Simulation summary

crystal; space group; method; result; experiment
hexagonal AuAg₄In₃; P-6m2; DFT (PBEsol); ΔHf 0.05 eV per atom; -
rhombohedral LaAlO₃; R-3c; r2SCAN meta-GGA; "lowest zone-centre optic mode frequency (negative when imaginary) 33.63 1/cm; ε∞ (isotropic average) 4.398; zero-frequency electronic refractive index (directional average) 2.097; linear birefringence (e-ray index minus o-ray index) -0.012"; electronic permittivity = 4.51 (perovskite, single crystal, FTIR reflectivity with factorized TO-LO fit), refractive index = 2 (single crystal, at 611 nm)
rhombohedral ZrTi₂NbN₄; R3m; r2SCAN meta-GGA; ΔHf -1.71 eV per atom; -
monoclinic CS₂; C2/c; AFQMC; E_coh 4.202 eV per atom; -